Simulation summary

Task: estimate the HSE06@PBE result for a sheet of InCl.
Answer: calculated energy band gap 3.52 eV

Q: What does rev-vdW-DF2 give for WZrS4 (space group P-6m2)?
A: The mean atomic volume is 19.9 Å³/atom.

Q: What does DFT-PBE give for Hf4MnSb (space group P4/mcc)?
A: The a-axis lattice constant is 6.546 Å and the unit-cell parameter c is 5.877 Å.

Q: What does DFT-PBEsol give for Y6ZnInC2 (space group P4/mmm)?
A: The density is 5.382 g cm⁻³, the average nearest-neighbor distance is 2.622 Å, the a-axis lattice constant is 4.842 Å, the unit-cell parameter c is 9.709 Å and the mean distance d_avg of the 2 nearest atoms from the Y site is 2.423 Å.

Q: What does MACE-MPA-0 (machine-learned potential) give for hexagonal yttrium oxide (space group P-3m1) (+2% biaxial strain in the (11-20) plane)?
A: The E_strained − E_unstrained is 6.328 meV/atom and the mean in-plane stress σ_∥ (positive = tensile) is 3.614 GPa.

Q: What does DFT-PBE give for In2GeHfO7 (space group Cm) (+3% biaxial strain in the (001) plane, other dimensions held)?
A: The calculated energy band gap is 1.81 eV.

Q: What does DFT-PBE give for an ultrathin sheet of GeSb2SeTe3 (+1% uniaxial strain along a shortest lattice vector) (remark: doubtful)?
A: The hole effective mass (harmonic mean over directions) is 0.653 m0.

Task: estimate the HSE06@PBE result for HfZr3O8 (space group Pmm2) (+2.4% uniaxial strain along [001], other dimensions held).
Answer: calculated energy band gap 6.24 eV

Q: What does DFT-PBEsol give for SrBaHfZrO6 (space group P4/mmm)?
A: The mean atomic volume is 14.2 Å³/atom.

Task: estimate the DFT-PBEsol result for AlAgSTe (space group Pmm2).
Answer: mean atomic volume 23.6 Å³/atom

Q: What does HSE06@PBE give for NaMgHBr2 (space group Pmmm) (at 2 GPa)?
A: The calculated energy band gap is 4.94 eV.

Q: What does MACE-MPA-0 (machine-learned potential) give for PbHgS2 (space group R-3m)?
A: The heat of formation is -0.24 eV atom⁻¹.

Task: estimate the PET-OMat-S+D3(BJ) (machine-learned potential) result for SnZr3SSe7 (space group P3m1).
Answer: Hill shear modulus 24.36 GPa, polycrystalline Young's modulus (Hill) 60.34 GPa, elastic stiffness constant C11 107.7 GPa, elastic stiffness constant C12 25.91 GPa, elastic stiffness constant C13 14.06 GPa and elastic stiffness constant C33 50.11 GPa

Q: What does MACE-MPA-0 (machine-learned potential) give for Ni2AsBr (space group P-4m2) (+3.6% uniaxial strain along [100])?
A: The mean atomic volume is 19.5 Å³/atom.

Q: What does DFT-PBEsol give for In2ScAlO6 (space group P4/mmm)?
A: The mean atomic volume is 11.4 Å³/atom.

Task: estimate the DFT-PBEsol result for Ta4NbCr3C4 (space group Pm).
Answer: mean atomic volume 12.2 Å³/atom

Q: What does revPBE give for Cs2Pb2H3Br3 (space group Pmm2) (remark: doubtful: it includes the strain energy of another functional's geometry)?
A: The heat of formation is -0.75 eV atom⁻¹.

Q: What does rev-vdW-DF2 give for SnGeO2 (space group Cmc2_1)?
A: The hole effective mass (harmonic mean over directions) is 1.006 m0.

Q: What does DFT-PBEsol give for RbKHgO2 (space group I4mm)?
A: The average high-frequency dielectric constant is 3.055, the static refractive index n(0) averaged over directions is 1.748 and the linear birefringence (e-ray index minus o-ray index) is 0.230.

Q: What does DFT-PBEsol give for WTiO4 (space group Pmn21)?
A: The mean atomic volume is 10.8 Å³/atom.

Q: What does DFT (LDA) give for KScSn2O6 (space group P4/mmm)?
A: The calculated energy band gap is 1.12 eV.

Task: estimate the DFT (LDA) result for RuPtPdNi (space group Pmmm) (+3% shear strain between [001] and [010]) (remark: doubtful).
Answer: average v_F 3.076 10⁵ m/s

Task: estimate the DFT-PBEsol result for Cs2CdSe2O6 (space group R-3m).
Answer: a-axis lattice constant 5.826 Å, unit-cell parameter c 20.70 Å, density 5.176 g cm⁻³ and average nearest-neighbor distance 2.045 Å
When Cs2CdSe2O6 (R-3m) is measured, a = 5.825, c = 20.801 Å (298 K, diffraction).

Q: What does DFT (LDA) give for SnNb2S6 (space group P-3m1)?
A: The calculated energy band gap is 0.00 eV.